DFT results

compound  symmetry  system  functional  remark  result  lab value
monoclinic SnGe7  No. 8  -  TPSS  -  density of states within about 0.2 eV of the Fermi level 0.036 states/eV per atom  -
rhombohedral LaYAl2O6  No. 155  +2.4% strain along [0001], no Poisson relaxation  LAK  -  calculated band gap 5.31 eV  -
monoclinic OsFe3B4  No. 6  -  PET-OMat-S (machine-learned potential)  -  formation energy -0.24 eV/atom  -
orthorhombic Ge3SiO8  No. 65  -  PBE  -  calculated smallest direct gap 1.874 eV  -
trigonal InAlN2  No. 156  (0001) biaxial strain, ε = +0.5%  PBEsol  -  strain normal to the (0001) plane -0.292 %  -
cubic cobalt  No. 225  -  PBE  -  density of states within about 0.2 eV of the Fermi level 1.121 states/eV per atom; mean Fermi velocity 3.838 10⁵ m/s; spin polarisation near the Fermi level -73.62 %; largest spin moment on one atom 1.625 μB  Co (cubic close-packed (fcc), nanocrystalline, Fm-3m): ordered moment 1.8 μB (film, 21.6 nm, for Co, 300 K, SQUID magnetometry)
tetragonal Sr2TaSnO6  No. 123  -  PBE  doubtful  density of states within about 0.2 eV of the Fermi level 0.123 states/eV per atom  -
rhombohedral PtCo3Si4  No. 146  -  GFN1-xTB (tight binding)  -  lowest optical phonon at the zone centre (negative if imaginary) 92.52 cm⁻¹  -
CaZn2P2  P-3m1  -  PBEsol  -  lattice constant a 3.988 Å; lattice constant c 6.734 Å; density 4.168 g/cm³; mean distance to the nearest neighbour 2.507 Å  a = 4.038, c = 6.836 Å (diffraction)
kagome LuMn6Sn6  P6/mmm  -  PET-OMat-S (machine-learned potential)  -  formation energy -0.15 eV/atom  -
CuPt-ordered In2PAs  No. 160  -  PBE0  -  calculated smallest direct gap 1.491 eV  -
trigonal Ag7In3  No. 156  +1.6% [0001] uniaxial strain  PBE  doubtful: the k-mesh, or the interpolation on it, may be too coarse  lattice constant a 3.038 Å; lattice constant c 25.54 Å; density 8.942 g/cm³; mean distance to the nearest neighbour 2.971 Å; shortest distance from In to its first shell of neighbours 3.038 Å; longest distance from In to its first shell of neighbours 3.817 Å  -